First-principles data

compound  symmetry  system  method  theoretical direct gap Eg,dir [eV]  experiment
Ge3Si7  Imm2  +3% biaxial strain in the (001) plane, other dimensions held  HSE06@PBE  1.305  -
ThZnSe3  Cmcm, no. 63  -  HSE06  1.602  -
NaLaZr2O6  P4/mmm  -  revTPSS  3.444  -
antiperovskite Sr3NBi  -  -  HSEsol  0.897  band gap 0.89 eV (powder, diffuse reflectance)
Sr2SnTiO6  P4/mmm, no. 123  -  rSCAN  2.705  -
Ca2AsCl  P3m1, no. 156  under biaxial strain of +1.5% in the (0001) plane  HSE06@PBE  2.456  -
InAlO3  C2/m, no. 12  -  PBE  1.958  -
Zn2STe  P3m1, no. 156  -  PBEsol  0.349  -
anatase hafnium oxide  I4_1/amd, no. 141  -  PBEsol  4.624  HfO2 (phase not stated): smallest direct gap 5.9 eV
Mg2SnSe3  Immm, no. 71  -  HSE06  1.415  -
BiAlO3  R-3c, no. 167  -  PBE  2.724  -
Ta3NbN4O4  Cm, no. 8  under biaxial strain of +2% in the (001) plane  mBJ  2.880  -